DFT results

DFT (r2SCAN) run on NiMoN2(10-12) surface in P6_3/mmc finished: work function Φ = 5.1 eV
DFT (r2SCAN) run on PbCeN in P4/nmm finished: modulus of rigidity (G) = 27 GPa, Young modulus = 71 GPa
DFT (r2SCAN) run on GaGeSiP in R3m finished: ΔH_f = -0.2 eV per atom
DFT (r2SCAN) run on TmBO3 in C2/c finished: cell volume per atom = 10 Å³/atom; vs experiment: TmBO3 (P63/mcm): volume 10.88 Å³/atom (diffraction)
DFT (r2SCAN) run on Gd2WO6 in P2_12_12_1 (remark: the magnetic order is undecided) finished: magnetic moment = 0.0 μB/atom
hybrid DFT (HSE06) run on Tl2O in R-3m finished: calculated E_g = 1.0 eV
DFT (r2SCAN) run on BaLaVMoO6 in F-43m finished: cell volume per atom = 13 Å³/atom
strained cells' stresses (r²SCAN+rVV10) run on KNaAl2Bi2Sb6 in Pmn2_1, temperature: 600, bands: hse06, carriers: electrons, doping: 19 finished: longitudinal modulus C_L as entered in AMSET = 47 GPa
DFT (r2SCAN) run on Ca4Mn4Sn3Sb in P4mm, (001) surface finished: specific surface energy = 0.5 J/m²
r²SCAN+U run on Cs2Mo2O7 in Cc finished: ΔH_f = -2.1 eV per atom; vs experiment: Cs2Mo2O7 (phase not stated): formation enthalpy -550.3 kcal/mol, or -2.169 eV/atom (298.15 K, solution calorimetry)
TASK run on AgNbO3 in Pbcm finished: calculated min. direct gap minus E_g (TASK mGGA) = 0.03 eV
r²SCAN+rVV10 run on NdBi2(001) surface in Cmcm finished: specific surface energy = 0.7 J/m²
hybrid DFT (HSE06) run on LiAgSn2Si3As6 in I222 finished: calculated E_g (direct) = 1.06 eV
DFT (r2SCAN) run on Ba3Y4O9 in R-3c finished: cell volume per atom = 17 Å³/atom
r²SCANh run on Ca5Ge4Te9 in P-3m1 finished: magnetic moment = 0.0 μB/atom
a learned potential, in random cells that it relaxed and DFT didn't run on DyCu2Si2 in I4/mmm, pair: Cu Si finished: MLIP ordering energy (MLIP-relaxed cells, no DFT relaxation) = 230 meV/atom
DFT (r2SCAN) run on fluorite-type MnF2 finished: cell volume per atom = 11 Å³/atom; vs experiment: MnF2 (P42/mnm): volume 13.11 Å³/atom (diffraction)
r²SCAN+rVV10 run on InS in P6_3mc finished: calculated Kane parameter E_p for the transition across the lowest direct bandgap = 2.60 eV
DFT (r2SCAN) run on Mn3FeNi6 in Cm finished: incompressibility = 172 GPa
DFT (r2SCAN) run on TlYO3 in P-3c1 finished: cell volume per atom = 15 Å³/atom
DFT (r2SCAN) run on HfZr2N4 in Fd-3m finished: calculated E_g = 1.1 eV
DFT (r2SCAN) run on B2O3(20-1) surface in Cm finished: specific surface energy = 0.0 J/m²; vs experiment: B2O3 (phase not stated): mean surface energy 0.096 J/m² (solid)
r²SCAN+rVV10 run on Be9Sb2SiTe8 in Pmm2 finished: ΔH_f = -0.3 eV per atom
DFT (r2SCAN) run on BaN2 in Pbcn finished: modulus of rigidity (G) = 14 GPa, Young modulus = 38 GPa
phonons alone in PBEsol, with the spins held in order, at 300 K run on Fe2Ni3Al in Cmmm finished: resistivity due to electron-phonon scattering at 300 K = 8.07 μΩ·cm, phonon-limited electron mean free path at 300 K = 16.9 nm
r²SCAN+rVV10 run on BaSrAuP(111) surface in F-43m finished: specific surface energy = 0.7 J/m²
DFT (r2SCAN) run on V2RhIr in Amm2 finished: current spin polarization P (majority minus minority) = 0.00 %, smallest unscreened plasma frequency for any polarisation direction = 2.88 eV, plasma frequency maximized over polarization directions = 4.19 eV, resistivity × mean free path (ρλ) = 17.8 10⁻¹⁶ Ω m², (ρλ)_min (best transport axis) = 11.9 10⁻¹⁶ Ω m², resistivity × electron MFP, worst axis = 23.9 10⁻¹⁶ Ω m²
hybrid DFT (HSE06) run on CaZnSnP2 in P6_3mc finished: calculated E_g (direct) = 1.14 eV
r²SCAN+rVV10 run on RbPbAu3Si2Te6 in P312 finished: ΔH_f = -0.3 eV per atom
HSE06 with spin-orbit coupling where it matters, over all directions run on Cu2ZrTe2Se in C2/m finished: electron effective mass m* = 0.77 m₀
DFT (r2SCAN) run on CuAu3Ga2Al2Te8 in P-4 finished: phonon mean free path at 50% cumulative lattice thermal conductivity at 300 K (BTE, r2SCAN) = 5.6 nm, direction-averaged phonon thermal conductivity of the isotopically pure crystal at 300 K from the Boltzmann transport equation with r2SCAN = 0.39 W/m·K, r2SCAN BTE 4ph share of heat-carrying phonon scattering at T = 300 K = 28.7 %
r²SCAN+rVV10 run on MgNb2O4 in P-3m1 finished: density = 5.97 g/cc, E_coh = 6.39 eV per atom